Sc2InAl3As6 (space group Pm) by r2SCAN meta-GGA → volume 19.8 Å³/atom
gallium oxide (Ga2O3) (space group R-3), 6 GPa by rMS-RPBEl → volume 10.1 Å³/atom [measured: Ga2O3 (C2/m) at ambient pressure: volume = 10.44 Å³/atom (273 K, diffraction)]
ZrTi2ZnIn2 (space group I4/mmm) by r2SCAN meta-GGA → volume 18.7 Å³/atom
Ti2Al (space group P63/mmc) by HSE06 hybrid DFT → volume 16.3 Å³/atom
rock-salt zinc oxide, uniaxially strained by -0.5% along [111] by rigid-ion Morse (force field) → volume 9.0 Å³/atom [measured: unstrained ZnO (P63mc): volume = 11.90 Å³/atom (298 K, diffraction)]
KRbO2 (space group Imm2) by DFT-LDA → volume 18.7 Å³/atom
Sn3Ge5 (space group Amm2) by r2SCAN meta-GGA → volume 27.4 Å³/atom
CaIr2C2 (space group Fddd) by r2SCAN meta-GGA → volume 14.0 Å³/atom
Sr4Po3S (space group Pm-3m) by r2SCAN+D3(BJ)-ATM → volume 36.8 Å³/atom
Zn4S3Se (space group P-4m2), 8 GPa by DFT (PBEsol) → volume 18.3 Å³/atom
Fe7Ga (space group I4/mmm) by DFT (PBEsol) → volume 11.2 Å³/atom
BaPdGe3 (space group I4mm) by DFT (PBEsol) → volume 21.1 Å³/atom
NaZn2AlO4 (space group I-42m) by DFT (PBEsol) → volume 11.8 Å³/atom
LiAlI4 (space group I-4), -1% biaxial strain in the (100) plane by TM (remark: doubtful: the cell may not be fully relaxed) → volume 37.7 Å³/atom
Ti2Sn (space group P63/mmc), 8 GPa by r2SCAN+SOC → volume 17.1 Å³/atom [measured: Ti2Sn (P63/mmc) at ambient pressure: volume = 17.81 Å³/atom (diffraction)]
Ba2NiSbO6 (space group Fm-3m) by r2SCAN-L → volume 13.0 Å³/atom
Li3SbSe4 (space group I-42m) by DFT-LDA → volume 23.8 Å³/atom
BaMg2SbBi (space group P3m1) by PET-OMAD-S (machine-learned potential) → volume 32.5 Å³/atom
chalcopyrite magnesium germanium phosphide, 1.5 GPa by Hartree-Fock+SOC → volume 22.4 Å³/atom
Nb2WB6 (space group R-3m) by r2SCAN meta-GGA → volume 9.1 Å³/atom
CoRh3Fe2Ga2 (space group Fmmm) by MACE-MPA-0 (machine-learned potential) → volume 13.5 Å³/atom
V2Al3 (space group C2/m) by HSE06 hybrid DFT → volume 14.2 Å³/atom
VRuCoSi3 (space group R3m), biaxially strained by -2% in the (0001) plane by r2SCAN+rVV10 → volume 13.6 Å³/atom
GeSi8C (space group R3m), +1.5% biaxial strain in the (10-10) plane by HSE12s → volume 18.7 Å³/atom